DFT results

Q: What does r2SCAN give for Sc<sub>3</sub>TaN<sub>4</sub> [Pm-3m]?
A: The net magnetization is 0.00 μ_B/atom.

Q: What does r2SCAN give for TaNi<sub>6</sub>Sn [P4/mmm]?
A: The net magnetization is 0.00 μ_B/atom.

Task: estimate the r2SCAN result for PdAl [P213].
Answer: net magnetization 0.00 μ_B/atom

Q: What does r2SCAN+rVV10 give for CsZnCl<sub>3</sub> [P6<sub>3</sub>/mmc]?
A: The net magnetization is 0.00 μ_B/atom.

Experiment gives CrSBr (Pmmn) a saturation moment per atom of 0.9167 μB (orthorhombic layered van der Waals, single crystal, in a saturating field, magnetization).
Q: What does r2SCAN+rVV10 give for CrSBr [Pmmn] (remark: the magnetic order is undecided)?
A: The net magnetization is 1.00 μ_B/atom.

Task: estimate the r2SCAN result for NaMgVO<sub>4</sub> [R-3].
Answer: net magnetization 0.00 μ_B/atom

Q: What does r2SCAN+rVV10 give for Sr2ScAlO5 [Ima2]?
A: The net magnetization is 0.00 μ_B/atom.

Q: What does r2SCAN give for Ba4Ir3Ga [P-3m1]?
A: The net magnetization is 0.00 μ_B/atom.

Q: What does r2SCAN give for NiCuSb<sub>2</sub> [P-3m1]?
A: The net magnetization is 0.00 μ_B/atom.

Task: estimate the r2SCAN result for ZrNb<sub>2</sub>B<sub>6</sub> [P6/mmm].
Answer: net magnetization 0.00 μ_B/atom

Task: estimate the r2SCAN+rVV10 result for inverse perovskite Ca<sub>3</sub>SnO.
Answer: net magnetization 0.00 μ_B/atom

Task: estimate the r2SCAN result for PtGaSi [P4/nmm].
Answer: net magnetization 0.00 μ_B/atom

Task: estimate the r2SCAN result for delafossite AgCoO2 [R-3m].
Answer: net magnetization 0.00 μ_B/atom

Task: estimate the r2SCAN+rVV10 result for TlInO<sub>2</sub>Cl<sub>2</sub> [P2/c].
Answer: net magnetization 0.00 μ_B/atom

Q: What does r2SCAN give for Ta2CuLiS4 [R-3m]?
A: The net magnetization is 0.00 μ_B/atom.

Q: What does r2SCAN give for wolfram?
A: The net magnetization is 0.00 μ_B/atom.

Q: What does r2SCAN give for U<sub>2</sub>ScTiSi<sub>2</sub> [P4/nmm] (remark: the magnetic order is undecided)?
A: The net magnetization is 0.28 μ_B/atom.

Task: estimate the r2SCAN result for Hf<sub>2</sub>CuCd [P4mm].
Answer: net magnetization 0.00 μ_B/atom

Task: estimate the r2SCAN result for NaYGa<sub>2</sub>Br<sub>6</sub> [P2<sub>1</sub>/c].
Answer: net magnetization 0.00 μ_B/atom

Q: What does r2SCAN give for CuBe3Al2 [R-3m]?
A: The net magnetization is 0.00 μ_B/atom.

Q: What does PBE give for BaTaSe<sub>3</sub> [P6<sub>3</sub>/mmc]?
A: The net magnetization is 0.00 μ_B/atom.

Task: estimate the r2SCAN result for NaGaH<sub>2</sub> [P3<sub>1</sub>21].
Answer: net magnetization 0.00 μ_B/atom

Task: estimate the r2SCAN result for LiIr<sub>2</sub>Zn [P-3m1].
Answer: net magnetization 0.00 μ_B/atom

Task: estimate the r2SCAN result for LaIr2Sn2 [P4/nmm].
Answer: net magnetization 0.00 μ_B/atom